Computed values

1. TaTiC2 (space group P4/mmm): PET-OMAD-S (machine-learned potential) Voigt–Reuss–Hill shear modulus 171.1 GPa, modulus of elasticity (Hill average) 423.9 GPa, c11 489.2 GPa, c12 217.1 GPa, c13 100.0 GPa, c33 623.7 GPa
2. ScInN2 (space group R-3m): vdW-DF2 Voigt–Reuss–Hill shear modulus 79.28 GPa, modulus of elasticity (Hill average) 201.2 GPa, c11 301.5 GPa, c12 80.12 GPa, c13 62.27 GPa
3. PdAuSn (space group I4/mmm): PET-OMAD-S (machine-learned potential) Voigt–Reuss–Hill shear modulus 30.06 GPa, modulus of elasticity (Hill average) 83.14 GPa, c11 139.6 GPa, c12 99.53 GPa, c13 97.55 GPa, c33 219.7 GPa
4. PtGeO2 (space group R-3m): PET-OMat-S (machine-learned potential) Voigt–Reuss–Hill shear modulus 42.81 GPa, modulus of elasticity (Hill average) 116.6 GPa, c11 160.8 GPa, c12 101.2 GPa, c13 116.7 GPa, c33 374.8 GPa
5. LaRu2Si2 (space group I4/mmm): PET-OMAD-S (machine-learned potential) Voigt–Reuss–Hill shear modulus 64.80 GPa, modulus of elasticity (Hill average) 166.1 GPa, c11 224.9 GPa, c12 125.7 GPa, c13 80.36 GPa, c33 157.6 GPa
6. AlB3N4 (space group P-4m2), -2.25% biaxial strain in the (100) plane: DFT (PBEsol) Voigt–Reuss–Hill shear modulus 257.9 GPa, modulus of elasticity (Hill average) 627.4 GPa, E(ε) − E(0) 19.21 meV atom⁻¹, ⟨σ∥⟩ (tension positive) -20.37 GPa, ν_VRH 0.216
7. W2RhAl5 (space group P4/mmm): PET-OMat-S (machine-learned potential) Voigt–Reuss–Hill shear modulus 67.99 GPa, modulus of elasticity (Hill average) 178.4 GPa, c11 226.8 GPa, c12 157.1 GPa, c13 98.06 GPa, c33 265.9 GPa
8. ZrMoN2 (space group P-6m2): MACE-MPA-0 (machine-learned potential) (remark: doubtful: it relaxed to a cell whose proportions differ from the given one's by over 8%) Voigt–Reuss–Hill shear modulus 88.76 GPa, modulus of elasticity (Hill average) 235.0 GPa, c11 383.0 GPa, c12 214.5 GPa, c13 170.5 GPa, c33 228.3 GPa
9. Cs4I3Cl (space group Im-3m): DFT (PBEsol) Voigt–Reuss–Hill shear modulus 8.26 GPa, modulus of elasticity (Hill average) 20.59 GPa, maximum zone-centre vibrational frequency of the computational cell 78.26 cm-1, ν_VRH 0.246, polycrystalline longitudinal elastic wave velocity vl 2.323 km/s, transverse wave speed cT in a polycrystalline solid 1.348 km/s
10. Nb2MoRu (space group P4/mmm): PET-MAD-S 1.6 (machine-learned potential) Voigt–Reuss–Hill shear modulus 80.72 GPa, modulus of elasticity (Hill average) 210.3 GPa, c11 349.0 GPa, c12 104.4 GPa, c13 89.11 GPa, c33 338.2 GPa
11. ordered Cs0.25K0.75Br (space group Pm-3m): PET-OMAD-S (machine-learned potential) Voigt–Reuss–Hill shear modulus 6.92 GPa, modulus of elasticity (Hill average) 17.70 GPa, maximum zone-centre vibrational frequency of the computational cell 118.6 cm-1, E_mix (ref. KBr and CsBr, both Fm-3m) 27.63 meV atom⁻¹, ν_VRH 0.278, polycrystalline longitudinal elastic wave velocity vl 2.720 km/s
12. TaMo2 (space group P-3m1): PET-MAD-S 1.6 (machine-learned potential) Voigt–Reuss–Hill shear modulus 83.17 GPa, modulus of elasticity (Hill average) 215.8 GPa, c11 286.6 GPa, c12 116.3 GPa, c13 128.9 GPa, c33 274.2 GPa
13. ordered Cd0.5Zn0.5Te (space group R3m): DFT (PBEsol) Voigt–Reuss–Hill shear modulus 17.88 GPa, modulus of elasticity (Hill average) 47.35 GPa, c11 71.18 GPa, c12 31.74 GPa, c13 29.40 GPa
14. β-AgI (space group P63mc), at 1 GPa: DFT (PBEsol) Voigt–Reuss–Hill shear modulus 5.42 GPa, modulus of elasticity (Hill average) 15.55 GPa, c11 46.44 GPa, c12 36.67 GPa, c13 33.99 GPa [observed: AgI (P63mc) at ambient pressure: C12 21.3 GPa (295 K); AgI (wurtzite, P63mc) at ambient pressure: shear modulus 4.39 GPa (298 K, Hill average of measured single-crystal constants, ultrasonic pulse), C13 19.6 GPa (298 K); AgI (β, P63mc) at ambient pressure: Young's modulus 12 GPa, C11 29.3 GPa (single crystal, 298 K, constant electric field)]
15. CdHgTe2 (space group P-4m2): DFT (PBEsol) Voigt–Reuss–Hill shear modulus 13.56 GPa, modulus of elasticity (Hill average) 36.68 GPa, maximum zone-centre vibrational frequency of the computational cell 147.2 cm-1, E_mix (ref. CdTe and HgTe, both F-43m) 4.623 meV atom⁻¹, ν_VRH 0.353, polycrystalline longitudinal elastic wave velocity vl 2.949 km/s
16. Cu: EAM (force field) Voigt–Reuss–Hill shear modulus 47.96 GPa, modulus of elasticity (Hill average) 128.9 GPa, c11 170.0 GPa, c12 121.8 GPa, c44 75.80 GPa, ν_VRH 0.344 [observed: shear modulus 46 GPa (fcc), Young's modulus 123 GPa (fcc), C11 168.4 GPa (cubic, single crystal, 298 K), C12 121 GPa (fcc, single crystal, 298 K), C44 75.42 GPa (295 K, reviewed average of published adiabatic measurements), Poisson's ratio 0.33 (fcc, approximate)]
17. cubic BAs (space group F-43m), +2.4% uniaxial strain along [001]: DFT (PBEsol) Voigt–Reuss–Hill shear modulus 125.9 GPa, modulus of elasticity (Hill average) 286.6 GPa, E(ε) − E(0) 6.004 meV atom⁻¹, uniaxial stress (+ tensile, − compressive) 5.996 GPa, ν_VRH 0.138 [observed: unstrained BAs (cubic, F-43m): shear modulus 128 GPa, Young's modulus 388 GPa (single crystal), Poisson's ratio 0.22]
18. alpha-Zr: PET-OMAD-S (machine-learned potential) Voigt–Reuss–Hill shear modulus 28.73 GPa, modulus of elasticity (Hill average) 77.69 GPa, c11 122.0 GPa, c12 66.40 GPa, c13 64.92 GPa, c33 155.7 GPa [observed: shear modulus 35.8 GPa (polycrystal), Young's modulus 94.5 GPa (hexagonal, 298 K), C11 143.4 GPa (single crystal, ultrasonic), C12 73.04 GPa (hcp, single crystal, 298 K), C13 65.3 GPa (single crystal, 298 K), C33 164.8 GPa (hcp, single crystal, 298 K)]
19. Al3Ag (space group P4/mmm): PET-OMAD-S (machine-learned potential) Voigt–Reuss–Hill shear modulus 34.82 GPa, modulus of elasticity (Hill average) 92.56 GPa, c11 140.6 GPa, c12 73.79 GPa, c13 56.08 GPa, c33 158.6 GPa
20. Li2AgPb (space group F-43m): PET-OMAD-S (machine-learned potential) Voigt–Reuss–Hill shear modulus 15.52 GPa, modulus of elasticity (Hill average) 41.66 GPa, c11 49.04 GPa, c12 41.53 GPa, c44 35.70 GPa, ν_VRH 0.342
21. Cd2ZnS3 (space group P3m1): PET-OMAD-S (machine-learned potential) Voigt–Reuss–Hill shear modulus 20.67 GPa, modulus of elasticity (Hill average) 55.96 GPa, c11 93.64 GPa, c12 47.19 GPa, c13 44.84 GPa, c33 113.8 GPa
22. InGaNAs (space group Pmm2): MACE-MPA-0 (machine-learned potential) (remark: doubtful: it relaxed to a cell whose proportions differ from the given one's by over 8%) Voigt–Reuss–Hill shear modulus 21.67 GPa, modulus of elasticity (Hill average) 59.31 GPa, ν_VRH 0.369, empirically estimated Vickers hardness 3.272 GPa, polycrystalline longitudinal elastic wave velocity vl 4.175 km/s, transverse wave speed cT in a polycrystalline solid 1.904 km/s
23. cubic BaCl2 (space group Fm-3m): PET-OMAD-S (machine-learned potential) Voigt–Reuss–Hill shear modulus 8.75 GPa, modulus of elasticity (Hill average) 24.04 GPa, c11 48.67 GPa, c12 23.30 GPa, c44 6.80 GPa, ν_VRH 0.374
24. AgBiS2 (space group R-3m): PET-OMAD-S (machine-learned potential) Voigt–Reuss–Hill shear modulus 19.90 GPa, modulus of elasticity (Hill average) 54.32 GPa, c11 103.0 GPa, c12 55.04 GPa, c13 52.82 GPa, c33 79.91 GPa